First-principles data

Zr3CN2 (space group Immm), -1% uniaxial strain along [001] by PBEsol → lattice constant a 3.255 Å, lattice constant b 4.586 Å, lattice constant c 9.638 Å, density 7.240 g/cm³, mean distance to the nearest neighbour 2.279 Å, shortest distance from N to its first shell of neighbours 2.278 Å
hexagonal TaN (space group No. 194), -3% biaxial strain parallel to (0001) by r2SCAN → lattice constant a 2.820 Å, lattice constant c 5.967 Å, density 15.76 g/cm³, mean distance to the nearest neighbour 2.208 Å, shortest distance from N to its first shell of neighbours 2.208 Å, longest distance from N to its first shell of neighbours 2.208 Å [expt.: unstrained TaN (P63/mmc): a = 3.048, c = 4.918 Å (diffraction); unstrained TaN (phase not stated): density 14.4 g/cm³]
cubic CsRbSnI6 (space group No. 216) by PBEsol → lattice constant a 11.51 Å, density 4.783 g/cm³, mean distance to the nearest neighbour 3.136 Å
L12 Fe3Pt (space group Pm-3m) by PBEsol → lattice constant a 3.672 Å, density 12.16 g/cm³, mean distance to the nearest neighbour 2.597 Å [expt.: a = 3.73 Å (L1_2, ordered, below 850 C)]
MnFeNi2 (space group Pmmm), -1.2% biaxial strain in the (001) plane by PBEsol → lattice constant a 2.446 Å, lattice constant b 3.492 Å, lattice constant c 4.986 Å, density 8.896 g/cm³, mean distance to the nearest neighbour 2.446 Å, shortest distance from Mn to its first shell of neighbours 2.446 Å
cubic Mn4Ni3Pd (space group No. 229) by LDA → lattice constant a 5.716 Å, density 8.929 g/cm³, mean distance to the nearest neighbour 2.475 Å, shortest distance from Mn to its first shell of neighbours 2.475 Å, longest distance from Mn to its first shell of neighbours 2.475 Å
rhombohedral CdSnS3 (space group No. 148) by PBE+D3(BJ) → lattice constant a 6.565 Å, lattice constant c 17.63 Å, density 4.955 g/cm³, mean distance to the nearest neighbour 2.535 Å
orthorhombic Zr3Ag3Hg2 (space group No. 25) by PBEsol → lattice constant a 4.956 Å, lattice constant b 5.871 Å, lattice constant c 5.351 Å, density 10.65 g/cm³, mean distance to the nearest neighbour 2.901 Å
monoclinic Hg4GeS6 (space group No. 9) by PBE → lattice constant a 12.69 Å, lattice constant b 7.347 Å, lattice constant c 12.72 Å, density 6.359 g/cm³, mean distance to the nearest neighbour 2.413 Å, β of the conventional cell 109.9 ° [expt.: density 6.9 g/cm³ (low-temperature monoclinic)]
trigonal Ga2TeSe (space group No. 156), P3m1 ordered phase, 10% dissimilar pairs by PBE+D3(BJ) → lattice constant a 3.937 Å, lattice constant c 16.13 Å, density 5.308 g/cm³, mean distance to the nearest neighbour 2.512 Å
rhombohedral LuTlPI (space group No. 160), -3.6% biaxial strain parallel to (0001) by PBE+D3(BJ) → lattice constant a 3.897 Å, lattice constant c 26.06 Å, density 7.808 g/cm³, mean distance to the nearest neighbour 2.819 Å, shortest distance from Lu to its first shell of neighbours 2.633 Å, longest distance from Lu to its first shell of neighbours 2.633 Å
rhombohedral Sn5C3Ge2 (space group No. 160), 2.5 GPa by PBEsol → lattice constant a 3.494 Å, lattice constant c 55.18 Å, density 6.617 g/cm³, mean distance to the nearest neighbour 2.345 Å, mean distance from the Sn site to its first shell of neighbours 2.346 Å
Hf5C2N3 (space group R-3m), +2.4% biaxial strain in the (0001) plane by PBE → lattice constant a 3.321 Å, lattice constant c 39.08 Å, density 12.79 g/cm³, mean distance to the nearest neighbour 2.303 Å, shortest distance from Hf to its first shell of neighbours 2.286 Å, longest distance from Hf to its first shell of neighbours 2.355 Å
cubic SrSnO3 (space group Pm-3m) by PBE → lattice constant a 4.112 Å, density 6.074 g/cm³, mean distance to the nearest neighbour 2.226 Å, shortest distance from Sr to its first shell of neighbours 2.908 Å, longest distance from Sr to its first shell of neighbours 2.908 Å [expt.: SrSnO3 (orthorhombic, Pnma): density 6.56 g/cm³ (powder, X-ray density)]
NbW2Mo (space group Pmmm) by PBEsol → lattice constant a 3.173 Å, lattice constant b 4.474 Å, lattice constant c 4.504 Å, density 14.45 g/cm³, mean distance to the nearest neighbour 2.743 Å, shortest distance from W to its first shell of neighbours 2.743 Å
SnSi4Ge5 (space group Imm2), +2% biaxial strain in the (001) plane by r2SCAN → lattice constant a 4.074 Å, lattice constant b 20.39 Å, lattice constant c 5.573 Å, density 4.262 g/cm³, mean distance to the nearest neighbour 2.437 Å, shortest distance from Si to its first shell of neighbours 2.413 Å
rhombohedral MoV4C5 (space group No. 166), 8 GPa by PBEsol → lattice constant a 2.921 Å, lattice constant c 35.87 Å, density 6.762 g/cm³, mean distance to the nearest neighbour 2.058 Å, mean distance from the C site to its 6 nearest neighbours 2.068 Å
orthorhombic NaLiFe2F6 (space group No. 38), +2% uniaxial strain parallel to [001] by PBEsol → lattice constant a 7.385 Å, lattice constant b 2.804 Å, lattice constant c 10.38 Å, density 3.949 g/cm³, mean distance to the nearest neighbour 2.074 Å, shortest distance from Fe to its first shell of neighbours 2.043 Å
MnZnTiO4 (space group Imma), +1.5% uniaxial strain along [001] by PBE → lattice constant a 5.979 Å, lattice constant b 5.977 Å, lattice constant c 8.951 Å, density 4.821 g/cm³, mean distance to the nearest neighbour 2.015 Å, shortest distance from O to its first shell of neighbours 1.998 Å
orthorhombic FeCoTe2 (space group No. 44), +2.4% biaxial strain parallel to (001) by PBEsol → lattice constant a 4.028 Å, lattice constant b 10.45 Å, lattice constant c 6.694 Å, density 8.724 g/cm³, mean distance to the nearest neighbour 2.534 Å, shortest distance from Te to its first shell of neighbours 2.552 Å
orthorhombic In2Ga3P4As (space group No. 44), +1.6% biaxial strain parallel to (010) by PBE → lattice constant a 4.114 Å, lattice constant b 4.016 Å, lattice constant c 29.23 Å, density 4.386 g/cm³, mean distance to the nearest neighbour 2.478 Å, shortest distance from In to its first shell of neighbours 2.561 Å
rhombohedral Mg2CdZn2O5 (space group No. 160), -1.5% uniaxial strain parallel to [0001] by r2SCAN → lattice constant a 3.292 Å, lattice constant c 40.19 Å, density 4.909 g/cm³, mean distance to the nearest neighbour 1.974 Å, shortest distance from O to its first shell of neighbours 1.939 Å, longest distance from O to its first shell of neighbours 2.203 Å
monoclinic Cr3MnSe4 (space group No. 10), +3.6% uniaxial strain parallel to [100] by PBEsol → lattice constant a 6.107 Å, lattice constant b 3.543 Å, lattice constant c 6.140 Å, density 6.585 g/cm³, mean distance to the nearest neighbour 2.535 Å, shortest distance from Se to its first shell of neighbours 2.512 Å
WZ InP by PBE → lattice constant a 4.207 Å, lattice constant c 6.902 Å, density 4.577 g/cm³, mean distance to the nearest neighbour 2.578 Å [expt.: InP (F-43m): density 4.787 g/cm³ (300 K); InP (P63mc): a = 4.142, c = 6.801 Å (nanostructure, X-ray diffraction)]